DFT (PBE) predicts that Pb2ZrTiO6 (PZT 50/50) in Pmm2 (shear strain of +3.38% between the [100] and [001] directions) (remark: doubtful) has a hole mass (harmonic mean over directions) of 0.582 m_e.
DFT (PBE) predicts that Ca3Sc2N4 in C2/c has a hole mass (harmonic mean over directions) of 1.571 m_e.
AM05 predicts that O3-NaScO2 has a hole mass (harmonic mean over directions) of 0.971 m_e.
r2SCAN meta-GGA gives alpha-Sr3P2O8 in R-3m (+1% uniaxial strain along [11-20]) a hole mass (harmonic mean over directions) of 2.108 m_e, an energy relative to the unstrained cell of 0.368 meV/atom and a uniaxial stress, positive in tension of 1.167 GPa.
DFT-LDA predicts that ScGe2SbTe5 in P3m1 (remark: doubtful: the gap is so narrow that the bands may be inverted) has a hole mass (harmonic mean over directions) of 0.055 m_e.
DFT (PBE) gives Ge3Si5 in Cm (+2% uniaxial strain parallel to [100]) a hole mass (harmonic mean over directions) of 0.166 m_e.
GLLB-SC predicts that MgCdTe2 in P3m1 (at 2 GPa) has a hole mass (harmonic mean over directions) of 0.383 m_e.
DFT-LDA predicts that La2ScAlO6 in C2/m ((100)-plane biaxial strain: +1.5%) has a hole mass (harmonic mean over directions) of 1.462 m_e, an energy relative to the unstrained cell of 5.964 meV/atom and a mean in-plane stress, positive in tension of 5.530 GPa.
rev-vdW-DF2 predicts that SbBN2 in Amm2 has a hole mass (harmonic mean over directions) of 1.611 m_e.
r2SCAN meta-GGA gives spinel CdY2Se4 in Fd-3m (shear strain of +0.75% between the [110] and [001] directions) a hole mass (harmonic mean over directions) of 0.435 m_e, an energy relative to the unstrained cell of 0.130 meV/atom and a shear stress of 0.192 GPa.
DFT-LDA predicts that Sb4Se3Te3 in Pmn21 (-0.5% biaxial strain in the (010) plane) has a hole mass (harmonic mean over directions) of 0.735 m_e.
GLLB-SC gives WMoSe4 in P-6m2 ((0001)-plane biaxial strain: -1.2%) a hole mass (harmonic mean over directions) of 0.975 m_e.
DFT (PBE) predicts that Sr2ScNbO6 in P4/mmm (remark: doubtful) has a hole mass (harmonic mean over directions) of 1.463 m_e.
DFT-LDA predicts that CuCl (copper(I) chloride) in F-43m (keeping the CuBr lattice) has a hole mass (harmonic mean over directions) of 0.867 m_e, a shear modulus (Hill average) of 14.38 GPa, a Young's modulus (Hill average) of 37.88 GPa, an elastic constant C11 of 44.66 GPa and an elastic constant C12 of 29.39 GPa. In the lab, unstrained CuCl (F-43m) shows a hole mass of 2 m_e (from emission band temperature shift, exciton-electron collision emission), a shear modulus of 8.9 GPa, a Young's modulus of 24.8 GPa and a C12 of 36.3 GPa (single crystal, 300 K). In the lab, unstrained CuCl (sphalerite, F-43m) shows a C11 of 47 GPa (300 K).
PBE+D3(BJ) predicts that Mg3ZnO4 in Pmmm (shear strain of +2.25% between the [001] and [100] directions) has a hole mass (harmonic mean over directions) of 1.409 m_e.
DFT (PBE) gives InAlSb2 in P-4m2 a hole mass (harmonic mean over directions) of 0.061 m_e.
r2SCAN meta-GGA gives CsRbCl2 in P4/mmm (remark: doubtful) a hole mass (harmonic mean over directions) of 1.714 m_e.
DFT-LDA predicts that ScInGa2O6 in Cm ((001)-plane biaxial strain: +1%) (remark: doubtful) has a hole mass (harmonic mean over directions) of 0.974 m_e.
WC predicts that MgHgSeTe in Pmm2 has a hole mass (harmonic mean over directions) of 0.130 m_e.
DFT-LDA gives Sc4GaN5 in R-3m (on the lattice of Sc4InN5) a hole mass (harmonic mean over directions) of 0.651 m_e.
r2SCAN meta-GGA gives SnGeSi2O8 in Imm2 (+1.5% uniaxial strain parallel to [010]) a hole mass (harmonic mean over directions) of 1.398 m_e, an energy relative to the unstrained cell of 2.570 meV/atom and a uniaxial stress, positive in tension of 6.343 GPa.
DFT-LDA gives Al2GaBAs4 in P-42m ((001)-plane biaxial strain: -1.2%) a hole mass (harmonic mean over directions) of 0.239 m_e.
DFT (PBEsol) predicts that a sheet of GeSe has a hole mass (harmonic mean over directions) of 0.111 m_e and a mean in-plane Young's modulus of the sheet of 47.38 N/m.
optB88-vdW predicts that SrO (strontium oxide) in P4/nmm has a hole mass (harmonic mean over directions) of 1.512 m_e.